Calculated properties

According to r2SCAN, PuPt$_3$ in P4/mmm, no. 123 (remark: not the ground state) has a volume per atom of 18 Å³/atom. Experiment gives PuPt3 (Pm-3m) a volume of 17.32 Å³/atom (diffraction).
According to vdW-DF3-opt1, Br in C2/m (at 4 GPa) has a volume per atom of 26 Å³/atom. Experiment gives Br (Cmce) at ambient pressure a volume of 32.57 Å³/atom (123 K, diffraction).
According to EAM (force field), TiPdNi4 in F-43m (-2.4% uniaxial strain along [001]) has a volume per atom of 13 Å³/atom.
At the LDA level, VCu$_3$ in Fm$\bar{3}$m, no. 225 shows a volume per atom of 11 Å³/atom.
According to HSE06, rhombohedral BiAlO$_3$ (-2.4% uniaxial strain along [11-20]) has a computed E$_{gap}$ of 4.0 eV.
According to PBEsol, CuTa$_2$Sb$_3$ in P$\bar{4}$m2, no. 115 has a compression modulus of 141 GPa.
According to PBEsol, PbCd$_4$Se$_5$ in I$\bar{4}$, no. 82 (remark: without LO-TO splitting) has an ω$_{max}$(Γ) of 185 cm^-1.
At the r2SCAN-L level, Nb$_2$Mn$_3$Pd in P6$_3$/mmc, no. 194 shows an electronic DOS in a window of about ±0.4 eV centered on the Fermi energy of 0.975 states/eV per atom.
According to r2SCAN, Ga4GeSb2Te in Fmm2 (Fmm2 order) has an orientationally averaged effective hole mass (harmonic average) of 0.071 m₀ and a ΔE relative to the I$\bar{4}$2m configuration of 11.67 meV/atom.
At the PBEsol level, Ru$_2$CoNi$_4$ in Imm2, no. 44 shows an electronic DOS in a window of about ±0.2 eV centered on the Fermi energy of 1.461 states/eV per atom, a spin polarisation near the Fermi level of -18.46 % and a largest local spin magnetic moment μ$_{spin}$ of 1.132 Bohr magnetons.
According to r2SCAN, CoPtNi$_2$Ge$_2$ in P4mm, no. 99 (on the lattice of PdPtNi2Ge2) has a net magnetization of 0.2 μB/atom.
According to SevenNet-l3i5 (machine-learned potential), SnGaBr5 in Immm (remark: without LO-TO splitting) has an ω$_{max}$(Γ) of 163 cm^-1.
According to HSE06, Zr2SnC MAX phase in P63/mmc has a computed E$_{gap}$ of 0.0 eV.
At the r2SCAN level, Li$_7$Ni$_3$ in C2/m, no. 12 shows a density of 2.902 g/cm^3, a mean nearest-neighbour distance of 2.449 Å, a lattice parameter a of 12.03 Å, a lattice parameter b of 4.359 Å, a unit-cell edge length c of 5.119 Å and a lattice parameter β (conventional cell) of 106.7 degrees.
According to HSE06, Ti$_3$Si$_2$O in C2/m, no. 12 has a heat of formation of -1.0 eV per atom.
According to v2-sregTM, TaRh$_2$ in Cmmm, no. 65 has an electronic DOS in a window of about ±0.2 eV centered on the Fermi energy of 0.500 states/eV per atom.
At the optB86b-vdW level, Ru$_7$Rh$_2$Ni in P3m1, no. 156 (-1.5% biaxial strain in the (0001) plane) shows an electronic DOS in a window of about ±0.2 eV centered on the Fermi energy of 0.985 states/eV per atom.
At the PBEsol level, G-phase MnAl$_{12}$ shows a volume per atom of 16 Å³/atom.
At the MEAM (force field) level, D022 VPt3 in I4/mmm (-3% uniaxial strain along [001]) shows a volume per atom of 14 Å³/atom. As measured, unstrained VPt3 (I4/mmm) has a volume of 14.58 Å³/atom (diffraction).
According to r2SCAN, MnIr2Sn4 in R-3m (remark: not the ground state; doubtful: it relaxed to a cell whose proportions differ from the given one's by over 8%) has a transverse acoustic velocity v$_T$ in polycrystalline form of 1.361 km s⁻¹ and a θ$_D$ from elastic constants of 169.6 K.
According to HSE06, Cu$_6$S$_5$Se in R3m, no. 160 has a computed E$_{gap}$ of 0.0 eV.
At the r2SCAN+SOC level, Sc2PSe in Pmmn shows a computed E$_{gap}$ of 0.0 eV.
At the MS-PBEl level, Co4N in Pm-3m (+2% uniaxial strain along [001], other dimensions held) shows an electronic DOS in a window of about ±0.2 eV centered on the Fermi energy of 0.934 states/eV per atom, a spin polarisation near the Fermi level of -75.75 % and a largest local spin magnetic moment μ$_{spin}$ of 2.045 Bohr magnetons. Measurements on Co4N (Pm-3m) find an ordered moment of 1.48 μB (film, for Co, 300 K, XMCD).
At the r2SCAN level, N-Nb$_2$O$_5$ in C2/m, no. 12 (+1.5% biaxial strain in the (100) plane) shows a volume per atom of 14 Å³/atom. In experiments on unstrained Nb2O5 (C2/c), the volume is 11.91 Å³/atom (diffraction).